Calculated properties

- hexagonal close-packed Ti, at a pressure of 9 GPa: MEAM (force field) (remark: without LO-TO splitting) highest phonon wavenumber at q = 0 (without LO–TO splitting) 292 cm-1
- tetragonal MgZn$_{2}$Te$_{3}$ (space group I$\bar{4}$m2, no. 119): PBEsol (remark: without LO-TO splitting) highest phonon wavenumber at q = 0 (without LO–TO splitting) 285 cm-1
- tetragonal SiRuGe (space group P4/nmm, no. 129): r²SCAN (remark: without LO-TO splitting) highest phonon wavenumber at q = 0 (without LO–TO splitting) 453 cm-1
- orthorhombic AgMo (space group Cmme, no. 67): PET-MAD-S 1.6 (machine-learned potential) (remark: without LO-TO splitting) highest phonon wavenumber at q = 0 (without LO–TO splitting) 237 cm-1
- delta-HfN, uniaxial [110] strain of -0.8%: PBEsol (remark: without LO-TO splitting) highest phonon wavenumber at q = 0 (without LO–TO splitting) 510 cm-1
- antifluorite Na$_{2}$O: PBEsol (remark: doubtful; without LO-TO splitting) highest phonon wavenumber at q = 0 (without LO–TO splitting) 282 cm-1
- zinc-blende GaAs (space group F$\bar{4}$3m, no. 216), at a pressure of 2 GPa: PET-OMAD-S (machine-learned potential) (remark: without LO-TO splitting) highest phonon wavenumber at q = 0 (without LO–TO splitting) 266 cm-1 [measured: GaAs (F-43m) at ambient pressure: highest zone-centre phonon 269.1 cm⁻¹ (polycrystal, 295 K, micro-Raman)]
- cubic KTaO$_{3}$, -2% equibiaxial strain in (001): PBEsol (remark: without LO-TO splitting) highest phonon wavenumber at q = 0 (without LO–TO splitting) 612 cm-1 [measured: unstrained KTaO3 (Pm-3m): highest zone-centre phonon 546 cm⁻¹ (single crystal, 300 K, hyper-Raman scattering)]
- cubic SrBi$_{3}$ (space group Pm$\bar{3}$m, no. 221): PET-OMAD-S (machine-learned potential) (remark: without LO-TO splitting) highest phonon wavenumber at q = 0 (without LO–TO splitting) 117 cm-1
- CaSiF6 (space group Fm-3m): vdW-DF-C09 (remark: without LO-TO splitting) highest phonon wavenumber at q = 0 (without LO–TO splitting) 737 cm-1
- hexagonal Na$_{3}$P, -1% equibiaxial strain in (0001): PET-MAD-S 1.6 (machine-learned potential) (remark: without LO-TO splitting) highest phonon wavenumber at q = 0 (without LO–TO splitting) 253 cm-1
- hcp Cd (space group P6$_{3}$/mmc, no. 194), at a pressure of 2 GPa: PBEsol (remark: without LO-TO splitting) highest phonon wavenumber at q = 0 (without LO–TO splitting) 127 cm-1
- zinc-blende BeSe (space group F$\bar{4}$3m, no. 216): MACE-MPA-0+D3(BJ) (machine-learned potential) (remark: without LO-TO splitting) highest phonon wavenumber at q = 0 (without LO–TO splitting) 478 cm-1 [measured: BeSe (F-43m): highest zone-centre phonon 501 cm⁻¹ (film, Raman scattering)]
- TiNbC (space group R3m): MACE-MPA-0 (machine-learned potential) (remark: without LO-TO splitting) highest phonon wavenumber at q = 0 (without LO–TO splitting) 564 cm-1
- cubic CaAuP (space group F$\bar{4}$3m, no. 216): PET-OMAD-S (machine-learned potential) (remark: without LO-TO splitting) highest phonon wavenumber at q = 0 (without LO–TO splitting) 232 cm-1
- CuPt-type PtAg: PBEsol (remark: without LO-TO splitting) highest phonon wavenumber at q = 0 (without LO–TO splitting) 190 cm-1